orthorhombic Fe2CeH6 in No. 65, (111) surface by DFT (r2SCAN) => surface energy 0.81 J/m²
tetragonal Ru2TiHf in No. 123 by DFT (r2SCAN) => net magnetic moment 0.00 μB per atom
orthorhombic GaV5C2 in No. 38, non-spin-polarized by DFT (r2SCAN) => formation energy -0.48 eV per atom
Cd7ZnTe8 in F-43m by r2SCAN+rVV10 => bulk modulus 44 GPa
orthorhombic Ti2SrO5 in No. 63 by r2SCAN+U => volume 12.3 Å³ per atom [lab value: Ti2SrO5 (Cmm2): volume = 24.65 Å³/atom (diffraction)]
hexagonal Mn3W2Si in No. 194 by DFT (r2SCAN) => density 12.23 g/cm³, energy above competing phases 49 meV/atom, cohesive energy 5.19 eV/atom, states at Fermi level 0.45 per eV per atom
hexagonal MoCr2Ba3O9 in No. 194 by r2SCAN+U => volume 13.1 Å³ per atom
orthorhombic AlMnY in No. 74, (110) surface by DFT (r2SCAN) => surface energy 1.42 J/m²
baghdadite (ZrCa3Si2O9) by hybrid DFT (HSE06) => calculated least direct gap 6.46 eV, calculated band gap with spin-orbit coupling 6.33 eV
pyrochlore Zr2La2O7 by G₀W₀@r2SCAN (with r2SCAN's spin-orbit coupling added) => calculated least direct gap by G0W0 with spin-orbit coupling 6.02 eV, calculated excess of the least direct gap over the band gap by G0W0 with spin-orbit coupling 0.00 eV
orthorhombic IrY3O in No. 63 by DFT (r2SCAN) => net magnetic moment 0.00 μB per atom
Sn3Se4 in Pbam by r2SCAN+rVV10 => shear modulus 18 GPa, Young's modulus 43 GPa
rhombohedral As8S3 in No. 155 by DFT (r2SCAN) => net magnetic moment 0.00 μB per atom
zinc blende GaN in No. 216 by hybrid DFT (HSE06) => calculated band gap 3.05 eV [lab value: band gap = 3.28 eV (zinc blende, direct)]
rhombohedral Cu3Li2NaAs2 in No. 166 by DFT (r2SCAN) => formation energy -0.42 eV per atom
Cu2GaS3 in Cc by the RPA on formation and cohesion (on r2SCAN's orbitals) => cohesive energy by the RPA 3.47 eV per atom, formation energy by the RPA -0.56 eV per atom
hexagonal Sc5Ge3 in No. 193, (10-12) surface by DFT (r2SCAN) => work function 3.72 eV
Sc6Te2Se in P-62m, (21-31) surface by DFT (r2SCAN) => surface energy 1.10 J/m²
tetragonal La2O in No. 123 by DFT (r2SCAN) => shear modulus 29 GPa, Young's modulus 77 GPa
cubic Cu2Te in No. 225 by DFT (r2SCAN) => formation energy 0.09 eV per atom [lab value: Cu2Te (phase not stated): formation enthalpy = -10 kcal/mol, or -0.145 eV/atom (298 K)]
tetragonal Bi2AgAc in No. 129, (111) surface by r2SCAN+rVV10 => work function 3.78 eV
rhombohedral Zn2IrLi5 in No. 166 by DFT (r2SCAN) => shear modulus 16 GPa, Young's modulus 43 GPa
orthorhombic SrSiN2 in No. 64 by DFT (r2SCAN) => net magnetic moment 0.00 μB per atom
orthorhombic Br3Cl in No. 38 by rev-vdW-DF2 => formation energy -0.08 eV per atom
orthorhombic OsBr2F2 in No. 65 by r2SCAN+rVV10 => formation energy -1.09 eV per atom
Ni3PtSi4 in P21/m, (011) surface, no spin by DFT (r2SCAN) => work function 4.76 eV
MnFeGe2 in P21, (100) surface by DFT (r2SCAN) => surface energy 1.09 J/m²
CeCu4Al2 in I4/mmm by DFT (r2SCAN) => density 7.00 g/cm³, energy above competing phases 24 meV/atom, cohesive energy 4.14 eV/atom, states at Fermi level 0.57 per eV per atom
rhombohedral In2Cd3Se6 in No. 146 by DFT (r2SCAN) => bulk modulus 32 GPa
anti-Ruddlesden–Popper Ba4As2O in No. 139 by r2SCAN+rVV10 => bulk modulus 44 GPa
hexagonal Ru3MnY2 in No. 194 by DFT (r2SCAN) => largest atomic moment 3.65 μB, magnetisation 0.26 T, size of the spin polarisation at Fermi level 28 %, lead of parallel spins over the best other order 33.5 meV per magnetic atom
orthorhombic BeNa2Cl4 in No. 62 by diffusion Monte Carlo on cohesion (with LDA's fixed nodes, against r2SCAN) => correction by diffusion Monte Carlo to the cohesive energy 0.01 eV per atom